Calculated properties

BiSbSTe2, sheet, -0.5% biaxial strain in its plane | DFT (LDA) | calculated smallest valence-to-conduction band gap at the same k-point: 1.051 eV
O6Pb2SrTe in Fm-3m, No. 225 | HSE06@PBE | calculated smallest valence-to-conduction band gap at the same k-point: 3.540 eV
Ge2SbScTe5 in P3m1, No. 156 | HSEsol | calculated smallest valence-to-conduction band gap at the same k-point: 0.694 eV
CdO2Zn in P-4m2, No. 115, +0.75% uniaxial strain along [100] | TPSS (remark: doubtful: the gap is so narrow that the bands may be crossed or inverted) | calculated smallest valence-to-conduction band gap at the same k-point: 0.017 eV
O6Pb2SnZr in R3m, No. 160 | mBJ | calculated smallest valence-to-conduction band gap at the same k-point: 3.885 eV
GaAl3O6 in Cm, -0.8% uniaxial strain along [001] | HSE06@PBE | calculated smallest valence-to-conduction band gap at the same k-point: 5.958 eV [experiment: GaAl3O6 (alloy, R-3c): band gap 7.88 eV (film, XPS energy-loss onset)]
hafnium(IV) selenide (HfSe2) in Pca21, No. 29 | DFT (LDA) | calculated smallest valence-to-conduction band gap at the same k-point: 0.968 eV [experiment: HfSe2 (1T, P-3m1): smallest direct gap 2.02 eV (reflectivity)]
HfPtSi in F-43m, No. 216, +2% biaxial strain in the (110) plane, other dimensions held | PBE0@PBE | calculated smallest valence-to-conduction band gap at the same k-point: 3.110 eV
WMoSi4 in P2 | hybrid DFT (HSE06) | calculated smallest valence-to-conduction band gap at the same k-point: 1.079 eV
hafnium germanate (HfGeO4) in P-4m2, No. 115 | SCAN | calculated smallest valence-to-conduction band gap at the same k-point: 1.771 eV
GeN8Si5 in Pm, No. 6 | revTPSS | calculated smallest valence-to-conduction band gap at the same k-point: 4.183 eV
orthorhombic yttrium monoaluminate | PBE0@PBE | calculated smallest valence-to-conduction band gap at the same k-point: 8.438 eV
Bi2S4Zn, 2D sheet | DFT (PBE) | calculated smallest valence-to-conduction band gap at the same k-point: 1.516 eV
As3Ca5H in P63/mcm, No. 193, -2% biaxial strain in the (0001) plane | GLLB-SC | calculated smallest valence-to-conduction band gap at the same k-point: 1.553 eV
GeO4Ti in Cmmm, No. 65 | PBEsol0 | calculated smallest valence-to-conduction band gap at the same k-point: 3.553 eV
AlB3N4 in Imm2, No. 44 | DFT (LDA) | calculated smallest valence-to-conduction band gap at the same k-point: 2.809 eV